{"compound": "Ba3GeO", "space_group": "Pm-3m", "method": "mTASK", "remark": "doubtful: the gap is so narrow that the bands may be inverted", "effective mass of electrons [mₑ]": 0.08}
{"compound": "In7GaSe4S4", "space_group": "P3m1", "system": "-1.5% biaxial strain in the (0001) plane", "method": "r2SCAN+D3(BJ)", "directionally averaged hole effective mass (harmonic mean) [mₑ]": 0.375, "elastic strain energy [meV per atom]": 3.902, "mean in-plane normal stress in the tension-positive convention [GPa]": -1.520}
{"compound": "ThTeF2", "space_group": "#59", "method": "SevenNet-l3i5 (machine-learned potential)", "remark": "doubtful: it relaxed to a cell whose proportions differ from the given one's by over 8%; without LO-TO splitting", "highest optical phonon frequency at Γ [1/cm]": 329}
{"compound": "SiMnSe4", "space_group": "#12", "system": "(100) in-plane biaxial strain of +0.5%", "method": "optB86b-vdW", "density of states within about 0.2 eV of the Fermi energy [states/eV per atom]": 0.245, "spin polarization ratio near the Fermi energy [%]": -14.61, "maximum local spin moment [μ_B]": 2.878}
{"compound": "NiCoCr6Nb2Ta2", "space_group": "#10", "method": "HSE06", "average volume per atom [Å^3/atom]": 13.2}
{"compound": "yttrium cobalt manganese oxide Y2CoMnO6", "space_group": "#148", "method": "r²SCAN", "remark": "doubtful: the run may have ended in a false, metastable or unconverged electronic or spin state", "net magnetization [μ_B/atom]": 0.00}
{"compound": "ZrNb2Mn", "space_group": "P4/mmm", "system": "+1.5% uniaxial strain along [110]", "method": "r²SCAN", "average volume per atom [Å^3/atom]": 17.4}
{"compound": "Li2ScGaSe2Te2", "space_group": "P1", "method": "PBEsol", "average volume per atom [Å^3/atom]": 26.4}
{"compound": "tetradymite (Bi2Te2S)", "system": "sheared by +6.75% between the [1-100] and [0001] axes", "observed": "unstrained Bi2Te2S (R-3m): band gap = 0.22 eV (polycrystal, from the Seebeck coefficient against temperature)", "method": "PBEsol+D3(BJ)", "calculated E_g [eV]": 0.00}
{"compound": "TiHfLi4Na4O8", "space_group": "#2", "method": "r²SCAN", "formation energy [eV/atom]": -2.53}
{"compound": "Ni-Cu-Rh-Al compound Ni8CuRhAl10", "space_group": "#139", "system": "(001) in-plane biaxial strain of +4.5%", "method": "BEEF-vdW", "density of states within about 0.4 eV of the Fermi energy [states/eV per atom]": 0.421}
{"compound": "Mn-Co compound MnCo7", "space_group": "#139", "method": "r²SCAN", "density of states within about 0.2 eV of the Fermi energy [states/eV per atom]": 0.799, "spin polarization ratio near the Fermi energy [%]": -66.00, "maximum local spin moment [μ_B]": 3.237}